First-principles data

rutile MnF2 [P42/mnm] by SevenNet-l3i5 (machine-learned potential) → cell volume per atom 13.8 Å^3/atom; vs observed: volume 13.11 Å³/atom (diffraction)
KCu4Se3 [P4/mmm] by r2SCAN → cell volume per atom 19.4 Å^3/atom
Si₂GeC [Cm] by PBEsol → cell volume per atom 15.0 Å^3/atom
willemite-II Si3N4 [I-43d] by PBEsol → cell volume per atom 9.7 Å^3/atom; vs observed: Si3N4 (P63/m): volume 10.39 Å³/atom (150 K, diffraction)
PdCo3GeSi3 [R3], +1% biaxial strain in the (0001) plane by PBE → cell volume per atom 12.3 Å^3/atom
NbMg₂GeO₆ [R3] by PBE → cell volume per atom 11.1 Å^3/atom
4H-Ge [P63/mmc], +2% biaxial strain in the (0001) plane by BLYP → cell volume per atom 26.6 Å^3/atom; vs observed: unstrained Ge (Fd-3m): volume 22.63 Å³/atom (diffraction)
CdPbAsCl [P3m1], at 1.5 GPa by vdW-DF-cx → cell volume per atom 25.6 Å^3/atom